{"compound": "Ti2Na2Sb2O", "space_group": "I4/mmm", "method": "vdW-DF-C09", "density of states within about 0.4 eV of the Fermi level [states/eV per atom]": 0.482}
{"compound": "LiAg2", "space_group": "P-3m1", "system": "Ga substituting for Li, 1 in 9", "method": "PBE", "substitution energy [eV]": -0.15}
{"compound": "Ti2CuAl", "space_group": "Pmmm", "system": "neutral Cu-on-Al antisite, 32-atom cell", "method": "WC", "density of states within about 0.4 eV of the Fermi level [states/eV per atom]": 0.974}
{"compound": "CsCl-type AlRu", "observed": "formation enthalpy -124.1 kJ/mol, or -0.6431 eV/atom (powder, direct synthesis calorimetry)", "method": "MACE-MPA-0 (machine-learned potential)", "formation energy [eV per atom]": -0.67}
{"compound": "Hg3Li", "space_group": "P63/mmc", "system": "(0001) surface, 12.0 Å film", "method": "PBEsol", "work function [eV]": 3.96}
{"compound": "Mg6SiGe2", "space_group": "Immm", "method": "PET-OMAD-S (machine-learned potential)", "formation energy [eV per atom]": -0.25}
{"compound": "Al3MgSi8", "space_group": "R-3m", "method": "WC", "volume [Å³ per atom]": 17.8}
{"compound": "hexagonal TiBaO3", "space_group": "P6_3/mmc", "system": "Fe(Ti) (site 2 of 2), substitution level 1/6", "method": "PBE", "lattice constant a [Å]": 5.753, "lattice constant c [Å]": 14.01, "mean distance from the doped site to its 6 nearest neighbours [Å]": 1.992, "change in volume per atom [%]": -0.605}
{"compound": "IrCu", "space_group": "P4/mmm", "method": "PBEsol", "density [g/cm³]": 16.44, "mean distance to the nearest neighbour [Å]": 2.627, "mean distance from Ir to its 12 nearest neighbours [Å]": 2.634, "mean distance from Cu to its 12 nearest neighbours [Å]": 2.634}
{"compound": "ordered In0.5Ga0.5Se", "space_group": "Cm", "system": "atomically thin sheet, 2-layer-thick film", "method": "r2SCAN+rVV10", "cleavage energy [J/m²]": 0.37}
{"compound": "Sb4S3Te3", "system": "Pb substituting for Sb (site 2 of 2) in a sheet, 1 in 8", "method": "PBE+D3", "remark": "doubtful", "work function [eV]": 5.44}
{"compound": "rutile VO2", "space_group": "P4_2/mnm", "observed": "volume 9.77 Å³/atom (diffraction)", "method": "PBEsol", "volume [Å³ per atom]": 9.6}
{"compound": "BiAgBa(11-20) surface", "space_group": "P6_3/mmc", "system": "7.4 Å thin film", "method": "PBEsol", "surface energy [J/m²]": 0.71}
{"compound": "Sb4S3SeTe2", "space_group": "Pm", "system": "atomically thin sheet, 3-layer-thick film", "method": "LDA", "remark": "doubtful", "electron affinity [eV]": 4.72}
{"compound": "hcp Sr(10-10) surface", "system": "7.2 Å thin film", "method": "PBE", "remark": "doubtful: it includes the strain energy of another functional's geometry", "surface energy [J/m²]": 0.36}
{"compound": "ordered Mg0.6Zn0.4O(001) surface", "space_group": "Immm", "system": "7.5 Å thin film", "method": "PBEsol", "surface energy [J/m²]": 2.19}
{"compound": "PtNiSi2", "space_group": "Pmn21", "system": "(010) surface, 16.2 Å film", "method": "PBE", "mean distance to the nearest neighbour [Å]": 2.353, "distance between the film's outermost nuclei [Å]": 15.15, "shortest distance between two atoms [Å]": 2.304}
{"compound": "MnP-type NiSi(100) surface", "system": "10.2 Å thin film", "observed": "bulk NiSi (Pnma): band gap 0 eV (a metal, no gap)", "method": "PBE+D2", "theoretical band gap [eV]": 0.00}
{"compound": "ordered Hf0.5Zr0.5O2(010) surface", "space_group": "Cmmm", "system": "10.4 Å thin film", "method": "PBE", "mean distance to the nearest neighbour [Å]": 2.037, "distance between the film's outermost nuclei [Å]": 9.529, "shortest distance between two atoms [Å]": 1.987}
{"compound": "ordered CdS0.5Te0.5(11-20) surface", "space_group": "P3m1", "system": "8.6 Å thin film", "method": "HSE06", "electron affinity [eV]": 3.58}
{"compound": "Sn2TiHfS8", "space_group": "P1", "system": "Bi(Sn) (site 2 of 2), substitution level 1/4", "method": "TPSS", "density of states within about 0.4 eV of the Fermi level [states/eV per atom]": 0.169}
{"compound": "tetragonal Fe2BaAs2(100) surface", "system": "11.7 Å thin film", "method": "PBE", "remark": "doubtful: it includes the strain energy of another functional's geometry", "surface energy [J/m²]": 1.24}
{"compound": "chalcopyrite GaCuS2(110) surface", "space_group": "I-42d", "system": "3.8 Å thin film", "method": "r2SCAN", "surface energy [J/m²]": 0.45}
{"compound": "NbTi2HfN4", "space_group": "P3m1", "system": "neutral Va(Hf), 32-atom simulation cell, with respect to the elemental phases", "method": "PET-OMat-S (machine-learned potential)", "formation energy [eV]": 2.72}
{"compound": "GaSe(11-20) surface", "space_group": "P6_3/mmc", "system": "5.8 Å thin film", "observed": "GaSe (P-6m2): work function 5.2 eV (ultraviolet photoemission in ultrahigh vacuum)", "method": "PBE", "work function [eV]": 5.04}
{"compound": "HfSiO4(100) surface", "space_group": "Pmn2_1", "system": "7.5 Å thin film", "method": "MACE-MPA-0+D3(BJ) (machine-learned potential)", "surface energy [J/m²]": 1.39}
{"compound": "Si3CGe2", "space_group": "Imm2", "method": "LAK", "density of states within about 0.4 eV of the Fermi level [states/eV per atom]": 0.055}
{"compound": "Na4SiGeS5O", "space_group": "Cm", "method": "SevenNet-l3i5 (machine-learned potential)", "shear modulus (Hill average) [GPa]": 10.53, "Young's modulus (Hill average) [GPa]": 27.93, "highest zone-centre vibration of the computed cell [cm⁻¹]": 718.0, "energy of mixing from Na4SiGeO6 and Na4SiGeS6 in the Cm structure [meV/atom]": -7.623, "Poisson's ratio (Hill average)": 0.327, "longitudinal speed of sound in a polycrystal [km/s]": 4.327}
{"compound": "delta-MoN", "space_group": "P6_3mc", "system": "neutral Va(Mo) (site 2 of 2), N-rich limit, 32-atom supercell", "method": "r2SCAN", "formation energy [eV]": 0.09}
{"compound": "CrSeTe", "space_group": "P3m1", "method": "rev-vdW-DF2", "volume [Å³ per atom]": 22.6}
{"compound": "CoTa2", "space_group": "I4/mcm", "method": "LDA", "density of states within about 0.2 eV of the Fermi level [states/eV per atom]": 0.834}
{"compound": "SnS2", "space_group": "I-42d", "system": "(110) surface, 8.7 Å film", "observed": "bulk SnS2 (P-3m1): smallest direct gap 2.88 eV (optical measurement)", "method": "PBE", "theoretical smallest direct gap [eV]": 1.548}